DFT results

Q: What does DFT-LDA give for the TiAg3(111) surface in #221 (9.4 Å thick layer)?
A: The net magnetic moment is 0.48 μB per atom.

Task: estimate the optB86b-vdW result for a two-dimensional crystal of CdI2-type vanadium ditelluride (1 ML).
Answer: net magnetic moment 0.20 μB per atom

Task: estimate the DFT-LDA result for a (001) slab of diiron silicide (Fe2Si) in #139 (8.8 Å thick layer).
Answer: net magnetic moment 1.01 μB per atom

Q: What does DFT-LDA give for tetragonal rutile vanadium dioxide?
A: The net magnetic moment is 0.33 μB per atom.

Q: What does GGA-PBEsol give for YMn6Sn4Ge2 in #191?
A: The net magnetic moment is 0.94 μB per atom.
In experiments on it, the saturation moment per atom is 0.9846 μB (hexagonal, Ge on 2c, single crystal, 1.8 K, DC magnetization).

Q: What does r2SCAN+D3(BJ) give for TiRuO4 in Cmmm?
A: The net magnetic moment is 0.33 μB per atom.

Task: estimate the r²SCAN result for the Fe3CoPdNi(010) surface in #8 (5.4 Å thick layer).
Answer: net magnetic moment 1.99 μB per atom

Q: What does r²SCAN give for the VFe(110) surface in #221 (8.0 Å thick layer) (remark: doubtful)?
A: The net magnetic moment is 0.14 μB per atom.

Q: What does WC give for Rh3Co2Ni in #155?
A: The net magnetic moment is 1.05 μB per atom.

Q: What does revPBE give for VMnP in P4/nmm (remark: doubtful)?
A: The net magnetic moment is 0.35 μB per atom.

Q: What does LDA+U give for chromium(III) oxychloride (CrOCl) in #59?
A: The net magnetic moment is 1.00 μB per atom.

Q: What does GGA-PBEsol give for a (001) film of FeCo3 (about 8 Å thick ({111} on the underlying cubic axes))?
A: The net magnetic moment is 1.88 μB per atom.

Q: What does GGA-PBEsol give for the TiVO4(100) surface in #31 (3.7 Å thick layer)?
A: The net magnetic moment is 0.17 μB per atom.

Q: What does DFT-LDA give for the (110) surface of TiCrN2 in P4/mmm (8.4 Å film)?
A: The net magnetic moment is 0.62 μB per atom.

Task: estimate the DFT-LDA result for a two-dimensional crystal of Mn2SbPSe6 in #146 (2-layer).
Answer: net magnetic moment 0.80 μB per atom

Task: estimate the HSE result for the Li2CoTiO4(010) surface in #12 (5.9 Å thick layer).
Answer: net magnetic moment 0.38 μB per atom

Task: estimate the WC result for Fe2PtNi in #47.
Answer: net magnetic moment 1.63 μB per atom

Task: estimate the LAK result for Fe3Co2Ni3 in #6.
Answer: net magnetic moment 1.77 μB per atom

Task: estimate the GGA-PBEsol result for the CeAuSb2(100) surface in #129 (6.6 Å thick layer).
Answer: net magnetic moment 0.14 μB per atom

Q: What does GGA-PBEsol give for the VCr2O6(001) surface in #136 (12.8 Å thick layer)?
A: The net magnetic moment is 0.56 μB per atom.

Task: estimate the GGA-PBE result for the (100) surface of FeCl2 in P42/mnm (8.9 Å film) (remark: not the ground state).
Answer: net magnetic moment 1.33 μB per atom

Task: estimate the DFT-LDA result for europium sulfide (EuS) in #225.
Answer: net magnetic moment 3.44 μB per atom
Experiment gives it a saturation moment per atom of 3.44 μB (NaCl type, 0 K).

Q: What does GGA-PBE give for the full-Heusler FeCo2In(110) surface (8.3 Å thick layer)?
A: The net magnetic moment is 1.30 μB per atom.

Task: estimate the DFT-LDA result for the CoRu(11-20) surface in #166 (7.7 Å thick layer).
Answer: net magnetic moment 0.55 μB per atom

Task: estimate the GGA-PBE result for Co5NiP3 in #38.
Answer: net magnetic moment 0.25 μB per atom

Task: estimate the GGA-PBEsol result for a (11-20) slab of cobalt aluminide (CoAl) in #166 (8.1 Å thick layer).
Answer: net magnetic moment 0.36 μB per atom

Q: What does GGA-PBE give for the NiFe(100) surface in #12 (12.4 Å thick layer)?
A: The net magnetic moment is 1.68 μB per atom.

Task: estimate the GGA-PBEsol result for a two-dimensional crystal of Mn2NiPtCl8 (remark: not the ground state).
Answer: net magnetic moment 0.98 μB per atom

Task: estimate the DFT-LDA result for the (11-20) surface of CuCrSe2 in R3m (5.5 Å film).
Answer: net magnetic moment 0.75 μB per atom

Q: What does GGA-PBEsol give for a (110) slab of chromium tantalate (CrTaO4) in #109 (7.0 Å thick layer)?
A: The net magnetic moment is 0.50 μB per atom.

Task: estimate the DFT-LDA result for NiAs-type chromium antimonide.
Answer: net magnetic moment 1.26 μB per atom

Q: What does GGA-PBE give for the L10 CoPt(101) surface (6.5 Å thick layer)?
A: The net magnetic moment is 1.19 μB per atom.